According to r²SCAN+U+rVV10, Cs3Fe2Cl9 [P63/mmc] has a volume of 28 Å³/atom. As measured, Cs3Fe2Cl9 (P63/mmc) has a volume of 28.79 Å³/atom (diffraction).

According to r2SCAN, LiDyF4 [I41/a] has a volume of 12 Å³/atom.

At the PBE level, Ac2CdTe4 [Fd-3m] shows a formation energy of -1.2 eV/atom.

At the PBE level, marcasite-type osmium diphosphide [Pnnm] shows a net magnetic moment of 0.0 μB/atom.

According to r²SCAN+rVV10, Li2AgTaTe4 [I222] has a volume of 30 Å³/atom.

At the HSE06 level, cubic distrontium silicide [Fm-3m] shows a computed least direct gap of 0.77 eV.

According to PBE, GaVMoO7 [Ama2] has a volume of 18 Å³/atom.

At the HSE06 level, K2CaZnF6 [Fm-3m] shows a computed band gap of 7.8 eV.

According to r2SCAN, cesium hexafluorosilicate [Fm-3m] has a density of 3.85 g/cm³, an energy above competing phases of -87 meV/atom and a cohesive energy of 4.66 eV/atom.

At the r²SCAN+rVV10 level, Ge3Mo4S11 [P3] shows a computed band gap of 1.1 eV.

According to r2SCAN, MnFePd2 [I4/mmm] has a net magnetic moment of 0.0 μB/atom.

According to PBE, Cr2NbO6 [P312] has a density of 5.23 g/cm³, an energy above competing phases of 108 meV/atom, a cohesive energy of 5.89 eV/atom and a states at Fermi level of 0.67 per eV per atom.